Computed values

Crystal	Symmetry	Functional	Bulk modulus [GPa]	experiment
Ti6MoCo5	No. 123	r²SCAN	161	-
BaZn(BO3)F	No. 174	r²SCAN	92	-
Ta2Mo3	No. 139	r²SCAN	248	-
HfPdH	Cmcm	r²SCAN	164	-
Ni2RhP	No. 82	r²SCAN	210	-
Mn3Ga2Al2	No. 12	r²SCAN	99	-
SrGaSn	No. 194	r²SCAN	43	-
Ti3O	No. 163	r²SCAN	166	-
Fe2P2O7	No. 14	r2SCAN+U	104	-
defect zinc-blende Si3P4	-	r²SCAN	78	-
Hf2GaSi	P21/m	r²SCAN	145	-
calcite-type FeBO3	-	r2SCAN+U	196	bulk modulus 188 GPa (synchrotron powder XRD in a diamond anvil cell at room temperature)
corundum-type In2O3	-	r²SCAN	176	bulk modulus 215.1 GPa (hexagonal)
FeO	No. 15	r2SCAN+U	162	FeO (wüstite, Fm-3m): bulk modulus 153 GPa (298 K, isothermal, K' fixed at 4)
Hg2BeTe3	Cmc21	r2SCAN+rVV10	48	-
CsSe4	No. 14	r2SCAN+rVV10	18	-